Simulation summary

According to r²SCAN+rVV10, a neutral Zn monovacancy in strontium zinc arsenide Sr2Zn2As3 (space group C2/m, #12) has a change of the net moment by a vacancy of 0.00 μB.
According to an optimally tuned hybrid (PBE-based, with a spin-orbit correction), the silver zinc aluminum selenide AgZn2AlSe4 (space group I-42m, #121) has a computed excess of the least direct gap over the band gap, by the optimally tuned hybrid of 0.00 eV.
According to r²SCAN+rVV10, the (10-1) surface of Bi3Te2Se2 (space group C2/m) has a surface energy of 0.3 J/m².
According to r²SCAN+rVV10, Ba2Sb2O7 (space group Imma) has a volume of 15 Å³ per atom.
At the r²SCAN+U level, NiNaIO6 (space group P312, #149) shows a bulk modulus of 70 GPa.
According to DFT (r2SCAN), the Ni-Pt compound Ni5Pt (space group Cmmm, #65) has a density of 11.83 g/cm³, an energy above competing phases of 8 meV/atom, a cohesive energy of 4.88 eV/atom and a states at Fermi level of 1.22 per eV per atom.
At the DFT (r2SCAN) level, a (101)-oriented Li2KBN2 surface (space group I4/mmm, #139) (remark: may be polar) shows a surface energy of 0.9 J/m².
At the DFT (r2SCAN) level, Ga2Ca2GeO7 (space group P21, #4) shows a computed least direct gap of 4.01 eV.
According to r²SCAN+rVV10, the (010) surface of calcium bismuth oxide CaBiO3 (space group P21/c, #14) (remark: about 0.8 eV less on a face of like energy; the crystal distorts in a learned potential) has a semilocal electron affinity of 3.94 eV and a semilocal ionisation energy of 4.96 eV.
In experiments on NbNaO3 (R-3), the volume is 12.83 Å³/atom (diffraction). At the DFT (LDA) level, ilmenite-type NbNaO3 (space group R-3, #148) shows a volume of 12 Å³ per atom.
At the DFT (r2SCAN) level, the (110) surface of Ti-Ta-Os compound TiTaOs2 (space group Fm-3m, #225) (remark: on (110), O next to Ta, H to Os and Ti) shows an energy of H2O's fragments side by side in r2SCAN of -2.26 eV.
At the DFT (r2SCAN) level, LiBiGe3Te5 (space group Cm) (remark: no self-trapped carrier was found) shows a hole self-trapping energy of 0.00 eV.